DFT results

1. ZrTeSe (P3m1): r2SCAN+D4 density ρ 5.70 g/cm3, decomposition energy ΔEd (compound minus competing phases) 2 meV per atom
2. K₂MgSiS₄ (C2): HSEsol theoretical Eg^dir 4.25 eV, density ρ 1.90 g/cm3, decomposition energy ΔEd (compound minus competing phases) 57 meV per atom
3. Ba₃Lu₄O₉ (R32): HSE06 ΔEf -3.27 eV per atom
4. Cr2OF5 (C2): r2SCAN+U+rVV10 V/N 11.0 Å³ per atom
5. Se (Fd-3m): PBE magnetization M 0.00 μB per atom
6. LiCo2CrO4 (C2/m): r2SCAN+U maximum local magnetic moment 2.59 μB, spontaneous magnetization 1.43 T, energy of the lowest non-ferromagnetic order relative to the ferromagnetic state 7.3 meV per magnetic atom
7. KHgP (P-6m2): r²SCAN ΔEf -0.38 eV per atom
8. LiRhIn (Pmmm): r²SCAN magnetization M 0.00 μB per atom
9. Nd₂MoO₄(SeO₃)₂ (P-1): r²SCAN (remark: 4f moments left out) magnetization M 0.00 μB per atom
10. HB₂O₂ (Fdd2): PBE V/N 29.2 Å³ per atom
11. MnZn₂As₂ (P-3m1): r²SCAN V/N 18.6 Å³ per atom
12. GdTi₂B₆ (P6/mmm): r²SCAN maximum local magnetic moment 7.06 μB, spontaneous magnetization 0.97 T, abs((N_↑ − N_↓)/(N_↑ + N_↓)) at EF 14 %, energy of the lowest non-ferromagnetic order relative to the ferromagnetic state 1 meV per magnetic atom
13. NaMnAs (P4/nmm): HSE06 maximum local magnetic moment 4.25 μB, spontaneous magnetization 0.00 T, energy of the lowest non-ferromagnetic order relative to the ferromagnetic state -350 meV per magnetic atom [measured: ordered moment 4.01 μB (for Mn, at 14 K, by neutron diffraction)]
14. CaLaCrO₄ (Aem2): r²SCAN density ρ 5.50 g/cm3, decomposition energy ΔEd (compound minus competing phases) 39 meV per atom, cohesive energy 6.14 eV per atom
15. CrSe₂ (chromium diselenide) (P-3m1): r2SCAN+rVV10 maximum local magnetic moment 2.65 μB, spontaneous magnetization 0.44 T, abs((N_↑ − N_↓)/(N_↑ + N_↓)) at EF 53 %
16. Ni₂ZnSn (Fm-3m): r²SCAN shear modulus G 41 GPa, E 112 GPa
17. K2FeAuF6 (I4/mmm): r2SCAN+U theoretical band-gap energy 1.76 eV
18. CeCo2Si2 (I4/mmm): PBE shear modulus G 85.1 GPa, E 212 GPa
19. TlBiO2 (P2/c): r2SCAN+rVV10 theoretical Eg^dir 1.39 eV
20. NiWF6 (R-3): r2SCAN+U maximum local magnetic moment 1.75 μB, spontaneous magnetization 0.00 T, energy of the lowest non-ferromagnetic order relative to the ferromagnetic state -37 meV per magnetic atom
21. Li3AlS3 (Cmc21): r2SCAN+rVV10 magnetization M 0.00 μB per atom
22. RbZnScTe₃ (Cmcm): r2SCAN+rVV10 magnetization M 0.00 μB per atom
23. Li₄TiS₄ (P-43m): HSEsol theoretical Eg^dir 3.89 eV, density ρ 1.82 g/cm3
24. Ga₂SiSe₄ (I222): r²SCAN density ρ 4.27 g/cm3, decomposition energy ΔEd (compound minus competing phases) 121 meV per atom, cohesive energy 3.42 eV per atom